{"formula": "CrFeBr6", "case": "sheet, +0.8% biaxial strain in its plane", "xc": "DFT-PBE", "remark": "not the ground state", "net spin moment [μB/atom]": 1.00}
{"formula": "Mn₆N₂PtRu", "sg": "#123", "case": "+2% biaxial strain in (110), no Poisson relaxation", "xc": "DFT-PBE", "remark": "doubtful", "net spin moment [μB/atom]": 1.24}
{"formula": "CsSSeTi", "sg": "#25", "xc": "optB88-vdW", "net spin moment [μB/atom]": 0.25}
{"formula": "MnFe3Pt2Co2", "sg": "Pmmm", "xc": "r2SCAN+rVV10", "net spin moment [μB/atom]": 2.18}
{"formula": "CrRb₄S₄", "sg": "#215", "xc": "optB88-vdW", "net spin moment [μB/atom]": 0.22}
{"formula": "Ba2Sr2Mn2O7", "sg": "P21/c", "xc": "DFT (r2SCAN)", "net spin moment [μB/atom]": 0.00}
{"formula": "elemental iron", "sg": "#229", "case": "initial structure: Fmmm", "xc": "WC", "net spin moment [μB/atom]": 2.02, "observed": "saturation moment per atom 2.2 μB (bcc)"}
{"formula": "B2 CoHf", "sg": "Pm-3m", "xc": "DFT-PBE", "net spin moment [μB/atom]": 0.44}
{"formula": "Co₃Cu₃MnNb", "sg": "#115", "xc": "BLYP", "net spin moment [μB/atom]": 0.63}
{"formula": "copper chromium disulfide", "sg": "#164", "xc": "DFT-PBE", "net spin moment [μB/atom]": 0.75}
{"formula": "brucite-type H₂NiO₂", "case": "+1.5% biaxial strain in (0001), no Poisson relaxation", "xc": "vdW-DF-C09", "net spin moment [μB/atom]": 0.40}
{"formula": "NbO₄V", "sg": "#44", "xc": "DFT (LDA)", "net spin moment [μB/atom]": 0.32}
{"formula": "Ag₂AlCo", "sg": "#166", "xc": "DFT-PBE", "net spin moment [μB/atom]": 0.44}
{"formula": "O₄TiV", "sg": "#109", "case": "(001)-plane biaxial strain: +1.5%", "xc": "DFT-PBEsol", "net spin moment [μB/atom]": 0.17}
{"formula": "Au₂NiPt", "sg": "#10", "xc": "DFT-PBE", "net spin moment [μB/atom]": 0.14}
{"formula": "LiCdVF6", "sg": "P-31c", "xc": "PBE+U", "net spin moment [μB/atom]": 0.22}
{"formula": "AgCrS2", "sg": "R3m", "case": "+0.75% uniaxial strain along [1-100]", "xc": "DFT-PBEsol", "net spin moment [μB/atom]": 0.75}
{"formula": "Fe₈Nb₆Zn₁₅", "sg": "#225", "xc": "DFT-PBE", "net spin moment [μB/atom]": 0.34}
{"formula": "CoRhRu₂", "sg": "#25", "case": "+3% biaxial strain in (001), no Poisson relaxation", "xc": "DFT (r2SCAN)", "net spin moment [μB/atom]": 0.00}
{"formula": "Br₃CsV", "sg": "#194", "xc": "DFT-PBE", "remark": "not the ground state", "net spin moment [μB/atom]": 0.60}
{"formula": "FeGa2Te4", "sg": "P-42m", "case": "at 1.5 GPa", "xc": "DFT-PBEsol", "net spin moment [μB/atom]": 0.00}
{"formula": "rhodochrosite (MnCO3)", "sg": "R-3c", "case": "-1.5% biaxial strain in the (10-10) plane", "xc": "DFT-PBE", "net spin moment [μB/atom]": 0.00}
{"formula": "FeNi", "sg": "#221", "xc": "DFT (LDA)", "net spin moment [μB/atom]": 1.69, "observed": "Fe0.5Ni0.5 (alloy, Fm-3m): saturation moment per atom 1.65 μB (magnetisation)"}
{"formula": "CuMnO₂", "sg": "#12", "case": "sheared by +5.4% between the [001] and [010] axes", "xc": "DFT (r2SCAN)", "remark": "not the ground state", "net spin moment [μB/atom]": 1.00}
{"formula": "FeLi₂P₂S₆", "sg": "#149", "case": "(0001)-plane biaxial strain: +1%", "xc": "PBEsol+U", "net spin moment [μB/atom]": 0.36}
{"formula": "Co₂OTe", "sg": "#156", "xc": "DFT-PBEsol", "net spin moment [μB/atom]": 0.65}
{"formula": "Sc₂V", "sg": "#187", "xc": "DFT (r2SCAN)", "net spin moment [μB/atom]": 0.31}
{"formula": "Al₂FeO₆Ru", "sg": "#146", "xc": "WC", "net spin moment [μB/atom]": 0.32}
{"formula": "AgAlO₈V₃", "sg": "#8", "xc": "PBE+U", "net spin moment [μB/atom]": 0.23}
{"formula": "CeLaZn₄", "sg": "#44", "xc": "DFT-PBEsol", "net spin moment [μB/atom]": 0.06}
{"formula": "B₄Fe₂Mo", "sg": "#71", "case": "-0.75% strain applied along the [001] axis", "xc": "DFT-PBEsol", "net spin moment [μB/atom]": 0.19}
{"formula": "Co₂O₅Ti", "sg": "#63", "xc": "DFT (r2SCAN)", "net spin moment [μB/atom]": 0.00}